Calculated properties

compound & space group & system & method & remark & result & measured \\
\hline
Ru$_3$Ni$_2$GeSi$_4$ & Amm2 & - & r²SCAN & doubtful & lattice constant c 20.19 Å & - \\
Ag2GaBSe4 & I-4 & - & GGA-PBEsol & - & volume 21 Å³ per atom & - \\
Mg$_3$In$_2$Ge$_3$ & Immm & using the Mg$_3$In$_2$Sn$_3$ cell parameters & GGA-PBEsol & - & density of states within about 0.2 eV of the Fermi level 0.454 states/eV per atom & - \\
Ga$_2$Al$_2$N$_3$P & Cm & - & DFT-LDA & - & volume 13 Å³ per atom & - \\
alpha-Y2Si2O7 & P-1 & -1% uniaxial strain along [001] & r²SCAN & - & lowest optical phonon at the zone centre (negative if imaginary) 55.45 cm⁻¹; mean electronic relative permittivity 3.291; long-wavelength refractive index (mean over directions) 1.814 & unstrained Y2Si2O7 (phase not stated): refractive index 1.744 (at 589 nm, greatest principal value) \\
Ni$_2$Cu$_7$Sn$_3$ & P3m1 & 5 GPa & OFR2 & - & density of states within about 0.4 eV of the Fermi level 0.313 states/eV per atom & - \\
Sc$_3$CoPt$_2$ & P4/mmm & -1.5% isotropic strain within the (001) plane & GGA-PBEsol & - & strain normal to the (001) plane 2.042 % & - \\
Mn₂RuInN & P4/mmm & - & HLE17 & - & calculated band gap 0.0 eV & - \\
Sc$_3$Ni$_2$Si$_4$ & C2/m & - & SevenNet-l3i5 (machine-learned potential) & without LO-TO splitting & highest zone-center phonon frequency 423 cm⁻¹ & - \\
Cr$_3$Al & Pm-3n & - & BEEF-vdW & - & volume 12 Å³ per atom & - \\
Hf$_5$AlC$_2$ & P-6m2 & - & PET-OMat-S (machine-learned potential) & without LO-TO splitting & highest zone-center phonon frequency 573 cm⁻¹ & - \\
Mg$_2$GdLi & I4/mmm & - & r²SCAN & - & volume 25 Å³ per atom & - \\
Pb$_4$CdS$_3$Se$_2$ & R3m & - & SevenNet-l3i5 (machine-learned potential) & - & formation energy -0.5 eV per atom & - \\
Cr$_3$Pt$_4$ & I4/mmm & - & r2SCAN-L & - & calculated band gap 0.0 eV & - \\
RbK2Cu3P2 & R-3m & +0.75% uniaxial strain along [11-20] & PET-OMat-S+D3(BJ) (machine-learned potential) & - & volume 23 Å³ per atom & - \\
C$_5$H$_{12}$S$_4$ & I-4 & - & DD-RSH-CAM & - & calculated smallest direct gap 7.449 eV & - \\
BaCa$_3$Pd$_6$Cu$_2$ & R3m & - & r²SCAN & - & formation energy -0.6 eV per atom & - \\
LuVO3 & Pnma & at 5 GPa & HSE & - & net magnetic moment 0.4 μB per atom & - \\
CaMnF$_6$ & R-3 & - & PBEsol+U & - & largest spin moment on one atom 2.851 μB & - \\
Hf$_2$FeCu$_3$Al$_2$ & P3m1 & - & PET-OMat-S (machine-learned potential) & - & bulk modulus 132 GPa & - \\
Au$_3$Ga & Immm & - & r²SCAN & doubtful: it includes the strain energy of another functional's geometry & formation energy -0.1 eV per atom & - \\
LiLa$_2$RuO$_6$ & P2$_1$/c & -1.2% isotropic strain within the (001) plane & HSE & - & onset of strong absorption (10 per μm) 3.546 eV; reflectance at 589 nm 16.90 %; refractive index at 589 nm 2.396; extinction coefficient at 589 nm 0.000; refractive index at 193 nm 2.845; extinction coefficient at 193 nm 0.468 & - \\
ZrTiNi2Si2 & P-4m2 & on the lattice of ZrTiPt2Si2 & HSE & - & calculated smallest direct gap 0.766 eV; shear modulus (Hill average) 64.06 GPa; Young's modulus (Hill average) 149.4 GPa; elastic constant C11 166.3 GPa; elastic constant C12 21.36 GPa; elastic constant C13 36.96 GPa & - \\
FeCuAs₂O₆ & R3 & - & GGA-PBEsol & - & largest spin moment on one atom 2.163 μB & - \\
tetragonal chromium monoboride & - & - & GGA-PBEsol & - & density of states within about 0.2 eV of the Fermi level 0.529 states/eV per atom & - \\
YCo$_2$Ga$_2$ & I4/mmm & - & PET-OMat-S (machine-learned potential) & without LO-TO splitting & highest zone-center phonon frequency 287 cm⁻¹ & - \\
infinite-layer CaCuO$_2$ & - & - & WC & - & formation energy -1.8 eV per atom & - \\
SrCaS$_2$O$_8$ & R-3 & - & GGA-PBEsol & - & hole mass (harmonic mean over directions) 2.732 m_e; shear modulus (Hill average) 26.60 GPa; Young's modulus (Hill average) 69.03 GPa; elastic constant C11 96.20 GPa; elastic constant C12 49.42 GPa & - \\
CrFeCo$_4$Al$_2$ & R-3m & - & r2SCAN+rVV10 & - & density of states within about 0.2 eV of the Fermi level 0.483 states/eV per atom; spin polarisation near the Fermi level 52.77 %; largest spin moment on one atom 2.923 μB & - \\
chrysene (C$_{18}$H$_{12}$) & - & - & rVV10 & - & volume 9 Å³ per atom & volume 9.49 Å³/atom (125 K, diffraction) \\
HfVPt$_2$Se$_8$ & P2/m & ↑↓↑↓ spin stacking of (010) planes & r2SCAN+D3(BJ) & - & net magnetic moment 0.0 μB per atom & - \\
SrP6 & Fddd & - & SCAN+rVV10 & - & formation energy -0.2 eV per atom & - \\